DFT results

1. cubic Ru2TaLi (#225): DFT-r2SCAN formation energy -0.2 eV/atom
2. orthorhombic ordered HfBr1.5Cl1.5 (#38): r²SCAN+rVV10 volume 28 Å³/atom
3. orthorhombic MnSiO3 (#60): r²SCAN+U largest atomic moment 4.23 μB, magnetisation 0.00 T, lead of parallel spins over the best other order -9 meV per magnetic atom
4. cubic SnCsBr3: r²SCAN+rVV10 formation energy -1.4 eV/atom
5. monoclinic K2(SO3F)(HSO4)·2H2O (#7): r²SCAN+rVV10 calculated least direct gap 5.85 eV
6. double perovskite MoMnBa2O6 (#225): r²SCAN+U+rVV10 largest atomic moment 4.19 μB, magnetisation 0.00 T, lead of parallel spins over the best other order -13 meV per magnetic atom; vs lab value: ordered moment 4.04 μB (cubic rock-salt-ordered double perovskite, powder, for Mn, neutron diffraction)
7. MoSbF8 (C2/m): r²SCAN+U net magnetic moment 0.0 μB/atom
8. tetragonal CoKO2 (#122): r²SCAN+U+rVV10 formation energy -1.4 eV/atom